Compound & Space group & System & experiment & Method & Remark & Result \\
\hline
eta2-AlCu & C2/m, #12 & -1.2% (001) biaxial strain & unstrained AlCu (C2/m): volume 14.03 Å³/atom (diffraction) & PET-OMat-S (machine-learned potential) & - & atomic volume 14 A^3/atom \\
mullite-type Bi$_{2}$Al$_{4}$O$_{9}$ & - & +2% (001) biaxial strain & - & LAK & - & calculated direct band gap 3.390 eV \\
SnZn$_{3}$Ti$_{4}$O$_{12}$ & Im$\bar{3}$, #204 & - & - & MACE-MPA-0 (machine-learned potential) & - & formation enthalpy -2.4 eV atom⁻¹ \\
Co$_{3}$Ni$_{2}$Si$_{10}$ & C2/m, #12 & -3% [100] uniaxial strain & - & r2SCAN+rVV10 & - & density of states within about 0.4 eV of the Fermi energy 0.202 states/eV per atom \\
ordered Hg$_{0.2}$Mg$_{0.8}$S$_{0.6}$Se$_{0.4}$ & R3m, #160 & - & - & HSE & - & calculated direct band gap 1.808 eV \\
GeSi5N8 & R-3m & - & - & GGA-PBEsol & without LO-TO splitting & top zone-centre optical mode 927 cm⁻¹ \\
Li2TaNbSe6 & R3 & - & - & PBE0@PBE & - & calculated band gap E$_{g}$ 1.7 eV \\
ordered Ba$_{0.5}$Sr$_{0.5}$ZrO$_{3}$ & Amm2, #38 & - & - & rigid-ion Morse (force field) & doubtful & lowest zone-center optical phonon frequency (negative if imaginary) 75.83 cm⁻¹ \\
cadmium thiogermanate & Cc, #9 & - & - & DFT-LDA & doubtful: it includes the strain energy of another functional's geometry & formation enthalpy -0.6 eV atom⁻¹ \\
MgZnTe2 & P-4m2 & - & - & GGA-PBEsol & - & static relative permittivity 10 \\
monoclinic AlNbO4 & C2/m & -0.5% uniaxial strain along [001] & - & GGA-PBE & - & calculated band gap E$_{g}$ 3.6 eV \\
kesterite CZTS & - & +3% (001) biaxial strain & - & r²SCAN & - & calculated band gap E$_{g}$ 0.4 eV \\
Al$_{3}$N$_{2}$P & P3m1, #156 & - & - & GGA-PBE & - & lattice parameter along the a axis 3.328 angstrom; unit cell dimension c 8.450 angstrom; theoretical density 2.867 g/cm^3; average nearest-neighbour interatomic distance 1.980 angstrom \\
W2C & P-31m & -1.5% biaxial strain in the (0001) plane & - & GGA-PBE & - & density of states within about 0.2 eV of the Fermi energy 0.580 states/eV per atom; ΔE vs. the undeformed cell 9.125 meV atom⁻¹; avg. in-plane stress (+ = tension) -7.480 GPa \\
ordered CaZr$_{0.5}$Hf$_{0.5}$O$_{3}$ & P4mm, #99 & - & - & GGA-PBE & - & relative total energy (P4/mmm phase taken as zero) -52.70 meV atom⁻¹ \\
C15 ZrMn$_{2}$ & - & - & - & GGA-PBEsol & - & atomic volume 14 A^3/atom \\
CuFePCl & Pmm2, #25 & - & - & MACE-MPA-0 (machine-learned potential) & doubtful: it includes the strain energy of another functional's geometry & formation enthalpy -0.1 eV atom⁻¹ \\
In$_{2}$Ga$_{4}$As$_{5}$Sb & P3m1, #156 & +2% [11$\bar{2}$0] uniaxial strain & - & r²SCAN & - & mean lateral strain ε$_{lat}$ -0.471 % \\
Na$_{5}$PF$_{2}$ & P4/mmm, #123 & at 12 GPa & - & PBE+D3(BJ) & doubtful & density of states within about 0.2 eV of the Fermi energy 0.118 states/eV per atom \\
GeBi$_{3}$SbS$_{7}$ & P3m1, #156 & - & - & r²SCAN & doubtful & hole effective mass m$_{h}$* harmonically averaged over directions 0.663 mₑ \\
Hf2Zr2Se3S5 & - & sheet, +1.5% biaxial strain in its plane & - & GGA-PBE & - & ionization potential (IP) 6.1 eV \\
B2 AuCd & - & - & - & GGA-PBEsol & - & E$_{Hill}$ 47.31 GPa; Poisson's ratio (Voigt–Reuss–Hill average) 0.432 \\
SbScAl$_{2}$O$_{6}$ & R3, #146 & - & - & SevenNet-0 (machine-learned potential) & - & Hill shear modulus 75.71 GPa; E$_{Hill}$ 192.7 GPa; elastic stiffness c11 287.2 GPa; elastic stiffness c12 127.5 GPa; elastic stiffness c13 64.53 GPa; elastic stiffness c33 214.4 GPa \\
MnZnSe$_{2}$ & P3m1, #156 & -2.4% (11$\bar{2}$0) biaxial strain, out-of-plane dimension fixed & - & GGA-PBEsol & - & magnetization M 1.2 μ_B/atom \\
cesium peroxide & Immm, #71 & - & - & GGA-PBE & - & electron effective mass 0.58 mₑ \\
PtFe & Pm-3m & - & PtFe (CuAuI type, P4/mmm): ordered moment 2.8 μB (for Fe, 300 K, atomically ordered) & PW91 & not the ground state & density of states within about 0.2 eV of the Fermi energy 1.254 states/eV per atom; avg. Fermi velocity v$_{F}$ 3.424 10⁵ m/s; degree of spin polarisation around E$_{F}$ -79.50 %; maximum site-projected spin moment 2.856 μ_B \\
ordered Ba$_{0.5}$Sr$_{0.5}$HfO$_{3}$ & P4/mmm, #123 & P4/mmm ordering, 67% unlike pairs & - & GGA-PBEsol & - & atomic volume 14 A^3/atom \\
Ti4Si3Ge & Fmmm & +2.4% uniaxial strain along [001] & - & GGA-PBEsol & - & atomic volume 15 A^3/atom \\
GeSi$_{2}$N$_{4}$ & Pm, #6 & at 6 GPa & - & HSE06@PBE & - & calculated band gap E$_{g}$ 5.5 eV \\
Ga7AsSb6 & R3m & - & - & PET-OMat-S (machine-learned potential) & - & formation enthalpy -0.2 eV atom⁻¹ \\
monoclinic GaAlO3 & C2/m & +1.6% uniaxial strain along [100], other dimensions held & - & GGA-PBEsol & - & electron effective mass 0.31 mₑ \\
CoNiCu & I4mm, #107 & - & - & MACE-MPA-0 (machine-learned potential) & - & Hill shear modulus 78.41 GPa; E$_{Hill}$ 204.1 GPa; elastic stiffness c11 300.9 GPa; elastic stiffness c12 76.19 GPa; elastic stiffness c13 135.8 GPa; elastic stiffness c33 246.1 GPa \\